{"compound": "cubic perovskite strontium ferrate(IV)", "system": "+2% isotropic strain within the (111) plane", "observed": "unstrained SrFeO3 (Pm-3m): saturation moment per atom = 0.7 μB (in a saturating field, 4 K, pulsed-field magnetization along [111])", "method": "optPBE-vdW", "net moment [μB per atom]": 0.69}